Benchmark for YNi2B2C (I4/mmm)

C12
- calculated, BEEF-vdW: 133 GPa
- calculated, r²SCAN: 146 GPa
- calculated, r2SCAN+D4: 150 GPa
- calculated, vdW-DF3-opt2: 144 GPa
- calculated, r2SCAN+D3: 151 GPa
- calculated, LDA: 164 GPa
- calculated, PBE0: 150 GPa
- calculated, HSE06+D3: 150 GPa
- calculated, HSE06: 135 GPa
- calculated, LAK: 139 GPa
- calculated, revPBE: 129 GPa
- calculated, revPBE+D3: 151 GPa
- calculated, PBEsol: 149.1 GPa
- calculated, PBE: 136 GPa
- experiment: 145 GPa (300 K, time of flight)
- experiment: 157 GPa (single crystal, 300 K, resonant ultrasound spectroscopy)
- experiment: 143.9 GPa (77 K, ultrasonic phase method)

Bulk modulus
- calculated, HSE06: 194 GPa
- calculated, PET-OMAD-S (machine-learned potential): 190.7 GPa
- calculated, r2SCAN+D3: 200 GPa
- calculated, rev-vdW-DF2: 190 GPa
- calculated, revPBE+D3: 196 GPa
- calculated, LDA: 214 GPa
- calculated, r²SCAN: 194 GPa
- calculated, PBE0: 195 GPa
- calculated, PET-OMAD, Reuss's bound at 300 K, on a structure that the potential relaxed and DFT didn't: 185 GPa
- calculated, r2SCAN, Reuss's bound at 300 K: 186 GPa
- calculated, PBEsol: 200 GPa
- calculated, BEEF-vdW: 178 GPa
- calculated, r2SCANh: 198 GPa
- calculated, PBE: 183 GPa
- experiment: 200 GPa (298 K, compression under pressure)
- experiment: 180 GPa (body-centred tetragonal borocarbide, single crystal, resonant ultrasound spectroscopy)
- experiment: 201.6 GPa (single crystal, 77 K, from ultrasonic single-crystal elastic constants)

Lattice constant c
- calculated, r²SCAN: 10.4 Å
- calculated, RPBE: 10.52 Å
- calculated, vdW-DF3-opt2: 10.35 Å
- calculated, PBEsol: 10.31 Å
- calculated, LAK: 10.57 Å
- calculated, PBE: 10.41 Å
- calculated, BLYP: 10.52 Å
- calculated, LDA: 10.21 Å
- calculated, PBE0: 10.16 Å
- calculated, rev-vdW-DF2: 10.36 Å
- calculated, B3LYP: 10.26 Å
- calculated, HSE06: 10.16 Å
- calculated, r2SCANh: 10.26 Å
- calculated, r2SCAN+D4: 10.37 Å
- experiment: 10.546 Å (polycrystal, X-ray diffraction)

Plasma energy
- calculated, r2SCAN, from the optical spectrum: 4.7 eV
- calculated, PBE: 4.532 eV
- calculated, PBEsol: 4.582 eV
- calculated, r2SCAN, from the Fermi surface: 4.73 eV
- calculated, r²SCAN: 4.748 eV
- experiment: 4.25 eV (reflectance and EELS)

C13
- calculated, revPBE+D3: 146 GPa
- calculated, revPBE: 130 GPa
- calculated, PET-OMAD-S (machine-learned potential): 132.3 GPa
- calculated, PBEsol: 151 GPa
- calculated, r2SCANh: 152 GPa
- calculated, PBE0: 154 GPa
- calculated, PBE: 138 GPa
- calculated, LDA: 163 GPa
- calculated, HSE06+D3: 168 GPa
- calculated, vdW-DF-cx: 148 GPa
- calculated, PBE+D3: 146 GPa
- calculated, HSE06: 156 GPa
- calculated, r2SCAN+D4: 147 GPa
- calculated, r²SCAN: 144 GPa
- experiment: 125 GPa (300 K, ultrasound)

Debye temperature
- calculated, vdW-DF2: 487 K
- calculated, vdW-DF3-opt2: 526 K
- calculated, r²SCAN: 545 K
- calculated, r2SCAN+rVV10: 547 K
- calculated, LDA: 547 K
- calculated, rVV10: 517 K
- calculated, HSE06: 528 K
- calculated, PBE: 523 K
- calculated, BEEF-vdW: 512 K
- calculated, B3LYP: 511 K
- calculated, HSEsol: 539 K
- calculated, HSE06+D3: 544 K
- calculated, PBE0: 534 K
- calculated, PBEsol: 536 K
- experiment: 525 K (body-centred tetragonal borocarbide, single crystal, from elastic constants, resonant ultrasound spectroscopy)
- experiment: 489 K (calorimetric, specific heat)

Superconducting temperature
- calculated, r²SCAN: 8.6 K
- calculated, r2SCAN, by McMillan's formula: 9.7 K
- calculated, r2SCAN, by Allen and Dynes formula: 10 K
- experiment: 15.5 K (body-centred tetragonal)
- experiment: 15 K
- experiment: 16 K (approximate)

C66
- calculated, PBE: 127 GPa
- calculated, r²SCAN: 138 GPa
- calculated, RPBE: 120 GPa
- calculated, LDA: 147 GPa
- calculated, optB86b-vdW: 131 GPa
- calculated, LAK: 145 GPa
- calculated, PBEsol: 139 GPa
- calculated, BEEF-vdW: 124 GPa
- calculated, PBE0: 132 GPa
- calculated, r2SCAN+D4: 143 GPa
- calculated, HSE06: 123 GPa
- calculated, rVV10: 124 GPa
- calculated, B3LYP: 108 GPa
- calculated, revPBE: 122 GPa
- experiment: 142 GPa (300 K, ultrasound)

C44
- calculated, PBE0: 70.3 GPa
- calculated, r2SCANh: 69.2 GPa
- calculated, optB86b-vdW: 62.4 GPa
- calculated, BLYP: 55.5 GPa
- calculated, r²SCAN: 67.4 GPa
- calculated, r2SCAN0: 73.5 GPa
- calculated, vdW-DF-cx: 63.2 GPa
- calculated, HSE06: 68.1 GPa
- calculated, RPBE: 58.8 GPa
- calculated, PBE: 61.4 GPa
- calculated, r2SCAN+rVV10: 68.2 GPa
- calculated, LDA: 67.7 GPa
- calculated, PBEsol: 63.71 GPa
- calculated, rVV10: 59.8 GPa
- experiment: 64.4 GPa (single crystal, 300 K, resonant ultrasound spectroscopy)
- experiment: 67 GPa (300 K, time of flight)
- experiment: 64.3 GPa (77 K, ultrasonic phase method)

Lattice constant a
- calculated, r2SCAN+D3: 3.506 Å
- calculated, r2SCAN+D4: 3.508 Å
- calculated, HSE06: 3.544 Å
- calculated, PBE: 3.545 Å
- calculated, revPBE+D3: 3.5 Å
- calculated, LAK: 3.547 Å
- calculated, LDA: 3.474 Å
- calculated, r2SCANh: 3.528 Å
- calculated, MS2: 3.503 Å
- calculated, PBEsol: 3.503 Å
- calculated, optB86b-vdW: 3.528 Å
- calculated, PBE0: 3.542 Å
- calculated, vdW-DF3-opt2: 3.527 Å
- calculated, r²SCAN: 3.519 Å
- experiment: 3.528 Å (polycrystal, X-ray diffraction)
- experiment: 3.52 Å (approximate)
- experiment: 3.527 Å (100 K)